| Crystal | Space group | Case | expt. | Functional | Remark | Result |
|---|---|---|---|---|---|---|
| ZrTiO4 | Pmmm | -2.4% uniaxial strain along [010] | - | rigid-ion Morse (force field) | - | volume 11.6 Å³/atom |
| orthorhombic Zr2Si | Pnma, #62 | - | - | r²SCAN | - | density of states within about 0.4 eV of the Fermi level 0.877 states/eV per atom |
| BaSrSbBr | R3m | on the lattice of BaSrSbI | - | HSE | - | theoretical smallest direct gap 1.816 eV; elastic constant C11 31.07 GPa; elastic constant C12 14.66 GPa; elastic constant C13 6.16 GPa; elastic constant C33 22.79 GPa; elastic constant C44 0.33 GPa |
| Ne | Im-3m | at 2 GPa | Ne (Fm-3m) at ambient pressure: band gap = 21.48 eV | SCAN0 | - | theoretical band gap 16.55 eV |
| Co3NiIn12 | Amm2 | at 3 GPa | - | r²SCAN | - | longest distance from Co to its first shell of neighbours 2.884 Å; change in volume -3.465 % |
| tetragonal Nb5Mo4Fe | P4/mmm, #123 | - | - | AM05 | doubtful: it includes the strain energy of another functional's geometry | formation energy -0.10 eV/atom |
| tetragonal AgIn3N2Se2 | P-4m2, #115 | - | - | MACE-MPA-0 (machine-learned potential) | - | bulk modulus 72 GPa |
| tetragonal MnPt2PdCo2 | P4mm, #99 | - | - | GGA-PBEsol | - | density 14.30 g/cm³; mean distance to the nearest neighbour 2.540 Å; lattice constant a 2.695 Å; lattice constant c 10.70 Å; mean distance from the Pt site to its first shell of neighbours 2.709 Å |
| tetragonal ordered Ga0.6Al0.4As | I-4m2, #119 | -1.5% [100] uniaxial strain | Ga0.6Al0.4As (alloy, F-43m): band gap = 1.92 eV (film, 296 K, band-edge photoluminescence peak energy, composition by AES) | GGA-PBEsol | - | theoretical smallest direct gap 0.887 eV |
| M'-LuTaO4 | - | (100) plane strained biaxially by -1% | - | PET-MAD-S 1.6 (machine-learned potential) | - | energy relative to the unstrained cell 2.154 meV/atom; mean in-plane stress, positive in tension -2.884 GPa |
| monoclinic NaLiInGaS4 | C2, #5 | - | - | r²SCAN | doubtful | hole mass (harmonic mean over directions) 7.277 m_e |
| tetragonal HfFe2Pd9 | P4/mmm, #123 | - | - | AM05 | doubtful: it includes the strain energy of another functional's geometry | formation energy -0.34 eV/atom |